| formula | symmetry | system | theory | remark | result | experimental value |
|---|---|---|---|---|---|---|
| Hf3Pb | R3m | - | DFT-r2SCAN | - | formation energy from the elements 0.02 eV/atom | - |
| KScSnO4 | Pm | - | DFT-r2SCAN | - | net magnetic moment μ 0.00 μB per atom | - |
| grattarolaite (Fe3O7P) | - | - | DFT-r2SCAN | - | volumetric mass density 4.07 g/cc; ΔE vs. competing phases 5 meV atom⁻¹; cohesive energy 5.30 eV/atom | density = 4.06 g/cm³ (single crystal, 298 K, X-ray diffraction) |
| Au2Np | P6/mmm | - | DFT-r2SCAN | - | largest atom-resolved magnetic moment 3.92 Bohr magnetons; magnitude of the spin polarisation of the Fermi-level density of states 3 % | - |
| MgPdSr | Pnma | - | DFT-PBE | - | volumetric mass density 4.76 g/cc; ΔE vs. competing phases -24 meV atom⁻¹; cohesive energy 2.83 eV/atom; Fermi-level density of states 0.41 per eV per atom | - |
| LaOsSi3 | I4mm | - | DFT-r2SCAN | - | net magnetic moment μ 0.00 μB per atom | - |
| KO3Ru | R-3 | transition: Néel | r2SCAN linear response | - | Weiss temperature from linear-response exchange parameters -966 K; magnon bandwidth from linear-response theory 218 meV; spin-wave velocity vsw from linear-response theory 78.5 km/s | - |
| CsNaBe2F6 | I4/mmm | - | DFT-r2SCAN | - | volume per atom 15.6 Å³/atom | - |
| Co4Pt3Sn | P-4m2 | - | DFT-r2SCAN | - | volume per atom 13.8 Å³/atom | - |
| ErAl3C3 | P63/mmc | - | DFT-r2SCAN | 4f moments left out | net magnetic moment μ 0.00 μB per atom | - |
| MgFeB4 | Pbam | - | DFT-r2SCAN | - | volumetric mass density 4.04 g/cc; cohesive energy 5.40 eV/atom; Fermi-level density of states 0.014 per eV per atom | - |
| AgAuBr6Cs2 | I4/mmm | - | HSEsol | - | formation energy from the elements -1.02 eV/atom | - |
| RbK2YV2O8 | P-3m1 | - | DFT-HSE06 | - | calculated smallest direct gap 5.11 eV | - |
| CoF6KNi | P4/nmm | - | r2SCAN+U | - | volumetric mass density 3.71 g/cc; ΔE vs. competing phases 47 meV atom⁻¹ | - |
| InLaPd2 | R-3m | without spin polarization | DFT-r2SCAN | - | calculated energy gap 0.00 eV | - |
| half-Heusler PtSbSm | - | - | DFT-PBE | - | volume per atom 25.1 Å³/atom | - |
| Cl7GaRu | P-1 | - | r2SCAN+rVV10 | - | formation energy from the elements -1.02 eV/atom | - |
| I3SrTl | Pnma | - | r2SCAN+rVV10 | - | volumetric mass density 5.25 g/cc; ΔE vs. competing phases 22 meV atom⁻¹; cohesive energy 3.18 eV/atom | - |
| AgBiK2 | Cmcm | - | HSEsol | - | net magnetic moment μ 0.00 μB per atom | - |
| BaC4N4Pt | P4/mmm | - | GW (G₀W₀@HSE06) | - | calculated energy gap 5.22 eV | - |
| BaLaMgScTe5 | Cmc21 | - | HSE06 under pressure (with r2SCAN's cells and pressures) | - | dE_g/d ln V of the lowest direct gap (HSE06) 1.44 eV | - |
| Al3AsO6 | R-3 | - | r2SCAN+rVV10, from the elastic constants | - | polycrystalline longitudinal sound velocity 6.04 km/s; S-wave velocity VS of the polycrystalline aggregate 3.54 km/s; Debye characteristic temperature from elastic data 423 K | - |
| manganese(II) iodide | Pbcn | - | r2SCAN+U+rVV10 | - | calculated smallest direct gap 2.87 eV | MnI2 (P-3m1): band gap = 4.4 eV (film, 1 layer, scanning tunnelling microscopy and spectroscopy) |
| Ni4Ge4S11 | I-4m2 | - | the learned potential PET-OMATPES, at its own relaxed structure and not DFT's | - | volume V after geometry optimisation with a machine-learned force field 20.37 Å³/atom; MLIP formation energy (MLIP-relaxed structures) -0.321 eV/atom; energy relative to competing phases from a machine-learning potential at its own optimized geometries 105 meV atom⁻¹ | - |
| AuCu3Zn4 | Im-3m | - | DFT-r2SCAN | - | formation energy from the elements -0.10 eV/atom | - |
| magnesium hexafluorosilicate | R-3 | - | r2SCAN0 | - | calculated smallest direct gap 11.90 eV; volumetric mass density 3.10 g/cc; ΔE vs. competing phases -72 meV atom⁻¹ | - |
| CoMnN3P | Cc | - | r2SCAN+rVV10 | - | calculated energy gap 1.15 eV | - |
| lead sulfide | Cmcm | - | r2SCANh | - | volume per atom 26.6 Å³/atom | PbS (Fm-3m): volume = 25.91 Å³/atom (150 K, diffraction) |
| CrF5NbO | P1 | - | r2SCAN+U | - | net magnetic moment μ 0.00 μB per atom | - |
| PPaRh | P63/mmc | - | r2SCAN+rVV10 | - | volume per atom 18.2 Å³/atom | - |
| thallium bismuth selenide | R-3m | - | DFT-HSE06 | - | calculated energy gap 0.47 eV | - |
| CaSnSe2 | R-3m | - | DFT-HSE06 | - | net magnetic moment μ 0.00 μB per atom | - |